Calculated properties

We ran PBE0 on WZ indium monoarsenide (remark: doubtful: the run may have ended in a false, metastable or unconverged electronic or spin state) and found that its theoretical bandgap is 0.00 eV. Measurements on InAs (wurtzite, P63mc) find a band gap of 0.48 eV (nanostructure, 10 K, polarized photocurrent spectroscopy).
When Zr3Hf2C5 [No. 166] is calculated with r2SCAN+rVV10 (remark: doubtful: it includes the strain energy of another functional's geometry), the E_f is -1.12 eV/atom.
We ran PBEsol on SnMgLa2O6 [No. 123] and found that its theoretical bandgap is 2.99 eV.
When potassium lutetium sulfide (KLuS2) [No. 166] (-1.5% (10-10) biaxial strain) is calculated with r²SCAN (remark: without LO-TO splitting), the highest-frequency Γ mode without LO–TO splitting is 292 cm^-1. Measurements on unstrained KLuS2 (R-3m) find a highest zone-centre phonon of 287 cm⁻¹ (single crystal, 300 K, Raman).
When Ga3In4PAs6 [No. 160] (-1.5% strain applied along the [0001] axis) is calculated with r²SCAN, the strain energy per atom is 2.205 meV/atom and the tension-positive uniaxial stress is -1.801 GPa.
When yttrium(III) phosphide (YP) [No. 225] is calculated with LDA, the E_f is -1.75 eV/atom. When it is measured, the formation enthalpy is -73.7 kcal/mol, or -1.6 eV/atom (NaCl type).
We ran PBE on CsB2C6 [No. 38] (+0.8% strain applied along the [010] axis) and found that its longest C bond length in the first coordination shell is 1.538 Å and its mean ε_trans is -0.129 %.
We ran PBE+D3(BJ) on Mo2SSe3 [No. 164] (ordered P-3m1 structure with 5% unlike-atom pairs) and found that its volume per atom is 19.1 A^3/atom.
We ran r²SCAN on MoTi [No. 166] (external pressure of 1.5 GPa) and found that its relative change in volume ΔV/V0 is -0.860 %.
We ran PBE on Mn3Ba2Ge [No. 26] and found that its magnetization M is 0.00 Bohr magnetons per atom.
When cubic zirconium(III) nitride is calculated with SCAN, the volume per atom is 12.0 A^3/atom. Experimentally, it has a volume of 11.99 Å³/atom (diffraction).
We ran PET-MAD-S 1.6 (machine-learned potential) on GaAlInSb3 [No. 8] (remark: without LO-TO splitting) and found that its highest-frequency Γ mode without LO–TO splitting is 314 cm^-1.
When Zr2LaNaO6 [No. 44] (+3.6% (001) biaxial strain) is calculated with PBEsol, the theoretical bandgap is 3.48 eV.
When Zn2MgO3 [No. 25] is calculated with PBE, the lattice constant a is 3.275 Å, the unit-cell edge length b is 9.808 Å, the unit-cell parameter c is 4.583 Å, the ρ_calc is 4.581 g/cm^3 and the mean nearest-neighbor separation is 1.992 Å.
When Ti2ZrHfSi4 [No. 6] (-1.5% strain applied along the [010] axis) is calculated with PET-OMAD-S (machine-learned potential), the strain energy per atom is 1.987 meV/atom and the tension-positive uniaxial stress is -2.700 GPa.
We ran non-SCC DFTB+LJ (tight binding) on a two-dimensional (2D) nanosheet of moly disulfide (MoS2) (+0.5% uniaxial strain along the shortest lattice vector) and found that its theoretical bandgap is 1.23 eV.